Simulation summary

Q: What does rVV10 give for monoclinic C6H4N2O4 [P21/c, monoclinic] (pressure: 4.5 GPa)?
A: The volume is 8.7 Å³/atom.
Measurements on C6H4N2O4 (P21/c) at ambient pressure find a volume of 10.42 Å³/atom (diffraction).